Simulation summary

## hexagonal Be₅Hf (P6/mmm, No. 191)
PET-OMAD-S (machine-learned potential) results
formation energy: -0.23 eV atom⁻¹

## cubic Mg₂AgCd (Fm-3m, No. 225), +2% uniaxial strain along [111]
DFT-LDA results
average DOS within approximately ±0.2 eV of the Fermi level: 0.264 states/eV per atom
mean Fermi velocity ⟨vF⟩: 12.93 10⁵ m/s
ΔE vs. the undeformed cell: 2.991 meV/atom
uniaxial normal stress (compression negative): 2.666 GPa

## CuPt-ordered In2PAs (R3m), -1.5% biaxial strain in the (0001) plane
PET-OMAD-S+D3(BJ) (machine-learned potential) results
ΔE vs. the undeformed cell: 4.605 meV/atom
mean biaxial stress (tension positive): -1.952 GPa

## ScTiN2 (P-3m1)
DFT (PBEsol) results
average DOS within approximately ±0.4 eV of the Fermi level: 0.258 states/eV per atom
energy relative to the ordered P3m1 structure: 12.98 meV/atom

## MnMoAs2Cl2 (Cm), +2.4% biaxial strain in the (001) plane
rev-vdW-DF2 results
average DOS within approximately ±0.2 eV of the Fermi level: 0.531 states/eV per atom
spin polarization P close to the Fermi level: -11.46 %
largest atomic spin magnetic moment: 2.108 μ_B
ΔE vs. the undeformed cell: 6.580 meV/atom
mean biaxial stress (tension positive): 2.156 GPa

## α-quartz SiO2 (P3121)
PET-OMat-S (machine-learned potential) results
cell volume per atom: 13.3 A^3/atom
experimental value: volume 12.55 Å³/atom (diffraction)

## monoclinic ordered Ga₁.₅Al₀.₅O₃ (Cm, No. 8), +1% biaxial strain in the (100) plane
MACE-MPA-0 (machine-learned potential) results
cell volume per atom: 10.6 A^3/atom

## trigonal CaAs₂O₆ (P-31m, No. 162)
DFT (PBE) results
unit-cell parameter a: 4.919 Å
c-axis length: 5.156 Å
density: 4.393 g/cc
nearest-neighbor distance averaged over all atoms: 1.927 Å
experimental value: a = 4.82, c = 5.07 Å